{"compound": "NbPdCo2Si4", "space_group": "No. 6", "system": "at 8 GPa", "method": "DFT (PBEsol)", "volume [Å³ per atom]": 12.2}
{"compound": "cotunnite-type SrH2", "space_group": "Pnma", "method": "DFT (PBE)", "volume [Å³ per atom]": 14.9, "expt.": "volume = 14.93 Å³/atom (293 K, diffraction)"}
{"compound": "BaSrZrNbO6", "space_group": "No. 216", "method": "SevenNet-0 (machine-learned potential)", "volume [Å³ per atom]": 14.5}
{"compound": "hcp Hf", "space_group": "No. 194", "method": "PET-OMAD-S (machine-learned potential)", "volume [Å³ per atom]": 21.7, "expt.": "volume = 22.38 Å³/atom (diffraction)"}
{"compound": "Mn2Fe2PtNi3", "space_group": "No. 38", "system": "+1% uniaxial strain along [100]", "method": "DFT (PBEsol)", "volume [Å³ per atom]": 11.9}
{"compound": "La2Ag4PbGa", "space_group": "No. 166", "method": "DFT-LDA", "volume [Å³ per atom]": 21.5}
{"compound": "ordered Hg0.5Zn0.5S", "space_group": "No. 186", "method": "PBE+D3(BJ)", "volume [Å³ per atom]": 22.7}
{"compound": "HfNbO4", "space_group": "P-4m2", "system": "-1.2% uniaxial strain along [110]", "method": "SevenNet-l3i5 (machine-learned potential)", "volume [Å³ per atom]": 11.2}
{"compound": "Ca2NF", "space_group": "No. 166", "method": "PET-MAD-S 1.6 (machine-learned potential)", "volume [Å³ per atom]": 15.5}
{"compound": "BaSr2Ti3O9", "space_group": "No. 123", "system": "+0.8% biaxial strain in the (001) plane", "method": "PET-OMat-S (machine-learned potential)", "volume [Å³ per atom]": 12.7}
{"compound": "GePb9", "space_group": "R3m", "method": "MACE-MPA-0 (machine-learned potential)", "volume [Å³ per atom]": 40.3}
{"compound": "Bi2ScAlO6", "space_group": "No. 123", "system": "at 10 GPa", "method": "PET-OMAD-S (machine-learned potential)", "volume [Å³ per atom]": 11.2}
{"compound": "zinc blende HfC", "space_group": "No. 216", "method": "DFT (PBEsol)", "volume [Å³ per atom]": 15.6}
{"compound": "Y2Ru2GeSi", "space_group": "No. 31", "system": "+1.5% uniaxial strain along [100]", "method": "PET-OMat-S (machine-learned potential)", "volume [Å³ per atom]": 18.5}
{"compound": "Ba2PbSnSe6", "space_group": "No. 123", "method": "DFT (PBE)", "volume [Å³ per atom]": 33.2}
{"compound": "wurtzite ZnS", "space_group": "No. 186", "method": "DFT (PBEsol)", "volume [Å³ per atom]": 19.2, "expt.": "volume = 19.81 Å³/atom (diffraction)"}
{"compound": "In3Ga2Al3P8", "space_group": "Cm", "system": "+1.5% biaxial strain in the (001) plane", "method": "DFT (PBEsol)", "volume [Å³ per atom]": 22.5}
{"compound": "Sc2InN3", "space_group": "No. 164", "method": "DFT-LDA", "volume [Å³ per atom]": 11.4}
{"compound": "In5C3N", "space_group": "No. 186", "method": "DFT (PBEsol)", "volume [Å³ per atom]": 16.5}
{"compound": "KLaSn2O6", "space_group": "No. 123", "method": "WC", "volume [Å³ per atom]": 13.3}
{"compound": "BiI", "space_group": "No. 194", "method": "DFT-LDA", "volume [Å³ per atom]": 44.1, "expt.": "BiI (C2/m): volume = 39.31 Å³/atom (diffraction)"}
{"compound": "W2CoNi", "space_group": "No. 123", "method": "DFT (PBE)", "remark": "not the ground state", "volume [Å³ per atom]": 13.5}
{"compound": "GeSi3O8", "space_group": "P2/m", "system": "+3% uniaxial strain along [100]", "method": "PET-MAD-S 1.6 (machine-learned potential)", "volume [Å³ per atom]": 8.3}
{"compound": "γ-Si3N4", "space_group": "No. 227", "method": "DFT-LDA", "volume [Å³ per atom]": 8.1, "expt.": "Si3N4 (P63/m): volume = 10.42 Å³/atom (diffraction)"}
{"compound": "NbSiC2", "space_group": "P3m1", "method": "DFT (PBE)", "volume [Å³ per atom]": 12.4}
{"compound": "GeSSe", "space_group": "No. 156", "method": "PBE+D3(BJ)", "volume [Å³ per atom]": 20.8}
{"compound": "IrSbSe", "space_group": "No. 29", "method": "PET-OMat-S+D3(BJ) (machine-learned potential)", "volume [Å³ per atom]": 19.8}
{"compound": "SrMgH4", "space_group": "No. 36", "system": "at 2 GPa", "method": "DFT (PBE)", "volume [Å³ per atom]": 11.9}
{"compound": "TiCo2NiSi2", "space_group": "No. 26", "system": "-3% uniaxial strain along [100]", "method": "DFT (PBEsol)", "volume [Å³ per atom]": 11.4}
{"compound": "Mn2FeCo", "space_group": "P4/mmm", "method": "SevenNet-0 (machine-learned potential)", "volume [Å³ per atom]": 11.2}
{"compound": "LaAu", "space_group": "Cmcm", "system": "at 1 GPa", "method": "WC", "volume [Å³ per atom]": 26.0}
{"compound": "TiNi", "space_group": "P4/mmm", "method": "MEAM (force field)", "volume [Å³ per atom]": 13.1, "expt.": "TiNi (P21/m): volume = 13.69 Å³/atom (diffraction)"}